{"compound": "LuZr3N4", "space_group": "Pm-3m", "method": "PET-OMAD-S (machine-learned potential)", "isotropic shear modulus μ (Hill approximation) [GPa]": 149.8, "polycrystalline Young's modulus (Hill) [GPa]": 366.8, "C11 [GPa]": 489.5, "C12 [GPa]": 87.98, "C44 [GPa]": 123.0, "polycrystalline Poisson's ratio ν (Hill average)": 0.224}
{"compound": "HfTi2Ag3", "space_group": "P4/mmm", "method": "PET-OMat-S (machine-learned potential)", "isotropic shear modulus μ (Hill approximation) [GPa]": 35.56, "polycrystalline Young's modulus (Hill) [GPa]": 95.73, "C11 [GPa]": 124.3, "C12 [GPa]": 83.54, "C13 [GPa]": 95.14, "C33 [GPa]": 147.1}
{"compound": "ordered Ge0.1Si0.9", "space_group": "Imm2", "method": "PET-OMAD-S (machine-learned potential)", "isotropic shear modulus μ (Hill approximation) [GPa]": 49.35, "polycrystalline Young's modulus (Hill) [GPa]": 124.2, "polycrystalline Poisson's ratio ν (Hill average)": 0.258, "Vickers hardness (empirical model) [GPa]": 7.452, "longitudinal wave velocity of the polycrystalline aggregate [km/s]": 7.534, "transverse sound velocity vt of the polycrystalline aggregate [km/s]": 4.302}
{"compound": "CdZn3Se2STe", "space_group": "Cm", "method": "PET-OMAD-S (machine-learned potential)", "isotropic shear modulus μ (Hill approximation) [GPa]": 23.18, "polycrystalline Young's modulus (Hill) [GPa]": 61.33, "polycrystalline Poisson's ratio ν (Hill average)": 0.323, "longitudinal wave velocity of the polycrystalline aggregate [km/s]": 4.068, "transverse sound velocity vt of the polycrystalline aggregate [km/s]": 2.080, "Debye characteristic temperature from elastic data [K]": 239.6}
{"compound": "Y3Zr3Sb2As4", "space_group": "P-1", "method": "PET-MAD-S 1.6 (machine-learned potential)", "isotropic shear modulus μ (Hill approximation) [GPa]": 54.69, "polycrystalline Young's modulus (Hill) [GPa]": 135.7, "highest Γ-point phonon frequency of the simulation cell [cm⁻¹]": 239.8, "energy relative to the composition-weighted average of YZrSb2 and YZrAs2 in their R-3m forms [meV/atom]": 8.975, "polycrystalline Poisson's ratio ν (Hill average)": 0.240, "longitudinal wave velocity of the polycrystalline aggregate [km/s]": 5.034}
{"compound": "Cu2MnGeS4", "space_group": "I-4", "experimental value": "Cu2MnGeS4 (Pmn21): ordered moment 4.3 μB (for Mn, neutron diffraction)", "method": "DFT (PBEsol)", "isotropic shear modulus μ (Hill approximation) [GPa]": 28.81, "polycrystalline Young's modulus (Hill) [GPa]": 77.34, "highest Γ-point phonon frequency of the simulation cell [cm⁻¹]": 371.4, "highest spin moment of any atom [μB]": 3.929, "polycrystalline Poisson's ratio ν (Hill average)": 0.342, "longitudinal wave velocity of the polycrystalline aggregate [km/s]": 5.267}
{"compound": "VTa4MoC6", "space_group": "P-3m1", "method": "PET-OMAD-S (machine-learned potential)", "isotropic shear modulus μ (Hill approximation) [GPa]": 159.8, "polycrystalline Young's modulus (Hill) [GPa]": 408.0, "C11 [GPa]": 507.0, "C12 [GPa]": 180.7, "C13 [GPa]": 227.9, "C33 [GPa]": 449.1}
{"compound": "Nb3W5", "space_group": "Pmm2", "method": "PET-OMAD-S (machine-learned potential)", "isotropic shear modulus μ (Hill approximation) [GPa]": 92.68, "polycrystalline Young's modulus (Hill) [GPa]": 246.8, "polycrystalline Poisson's ratio ν (Hill average)": 0.332, "longitudinal wave velocity of the polycrystalline aggregate [km/s]": 4.957, "transverse sound velocity vt of the polycrystalline aggregate [km/s]": 2.488, "Debye characteristic temperature from elastic data [K]": 325.6}
{"compound": "Hg3SSe2", "space_group": "Cmc21", "method": "PET-MAD-S 1.6 (machine-learned potential)", "isotropic shear modulus μ (Hill approximation) [GPa]": 12.85, "polycrystalline Young's modulus (Hill) [GPa]": 35.44, "polycrystalline Poisson's ratio ν (Hill average)": 0.379, "longitudinal wave velocity of the polycrystalline aggregate [km/s]": 2.932, "transverse sound velocity vt of the polycrystalline aggregate [km/s]": 1.294, "Debye characteristic temperature from elastic data [K]": 142.3}
{"compound": "CsClF", "space_group": "I4/mmm", "method": "DFT (PBEsol)", "isotropic shear modulus μ (Hill approximation) [GPa]": 8.13, "polycrystalline Young's modulus (Hill) [GPa]": 21.50, "C11 [GPa]": 28.03, "C12 [GPa]": 15.69, "C13 [GPa]": 11.22}
{"compound": "CsAuZnTe2", "space_group": "Cmme", "method": "MACE-MPA-0 (machine-learned potential)", "isotropic shear modulus μ (Hill approximation) [GPa]": 6.75, "polycrystalline Young's modulus (Hill) [GPa]": 17.74, "polycrystalline Poisson's ratio ν (Hill average)": 0.314, "longitudinal wave velocity of the polycrystalline aggregate [km/s]": 2.067, "transverse sound velocity vt of the polycrystalline aggregate [km/s]": 1.076, "Debye characteristic temperature from elastic data [K]": 107.5}
{"compound": "CsMgCuSe2", "space_group": "Cmme", "method": "DFT (PBEsol)", "isotropic shear modulus μ (Hill approximation) [GPa]": 11.33, "polycrystalline Young's modulus (Hill) [GPa]": 29.07, "polycrystalline Poisson's ratio ν (Hill average)": 0.283, "longitudinal wave velocity of the polycrystalline aggregate [km/s]": 2.872, "transverse sound velocity vt of the polycrystalline aggregate [km/s]": 1.580, "Debye characteristic temperature from elastic data [K]": 173.3}